Simulation summary

Formula & Space group & Case & Functional & Remark & Average volume per atom [Å³ per atom] & experiment \\
\hline
Gd1 K1 Te2 & R-3m, rhombohedral & +1% uniaxial strain along [1-100] & PBEsol & - & 35.0 & unstrained Gd1 K1 Te2 (R-3m): volume = 35.66 Å³/atom (diffraction) \\
Mo3 Ti1 & Fm-3m, cubic & - & LDA & - & 14.9 & - \\
Ga4 Nb3 Ti1 & Pmm2, orthorhombic & +1% biaxial strain in the (001) plane & PBEsol & - & 16.3 & - \\
Ti7 W5 & Cmmm, orthorhombic & +1.5% biaxial strain in the (001) plane & r2SCAN & - & 16.7 & - \\
Zr4C2AsO & R-3m & - & r2SCAN & - & 14.5 & - \\
Al6 As3 Ga1 Sb4 & R3m, rhombohedral & - & HSE06 & - & 26.4 & - \\
FePd3 & P4/mmm & - & rVV10 & - & 15.0 & - \\
ordered K$_{0.5}$Rb$_{0.5}$CdIrCl$_6$ & C2, monoclinic & -1% uniaxial strain along [100] & PBEsol & - & 28.3 & - \\
Ge2 Li1 & R-3m, rhombohedral & - & r2SCAN-L & - & 19.3 & - \\
GaAl2P3 & P3m1 & - & r2SCAN & - & 20.4 & - \\
Al1 Ga1 Se3 Te1 Zn1 & P1, triclinic & - & N12 & - & 25.4 & - \\
S2 Sn1 & R-3m, rhombohedral & -2.4% uniaxial strain along [1-100] & HSE06+D3 & - & 23.4 & - \\
ordered Ba$_{0.5}$Sr$_{0.5}$TiO$_3$ & Pmm2, orthorhombic & - & MACE-MPA-0+D3(BJ) (machine-learned potential) & - & 12.6 & - \\
NbVRu3Si2 & R3m & +3% biaxial strain in the (0001) plane & r2SCAN & - & 15.1 & - \\
Ag1 Lu1 S2 & I4$_1$md, tetragonal & at 6 GPa & PET-OMAD-S (machine-learned potential) & doubtful & 18.5 & - \\
Bi1 Li9 Sb2 & Immm, orthorhombic & - & r2SCAN & - & 17.9 & - \\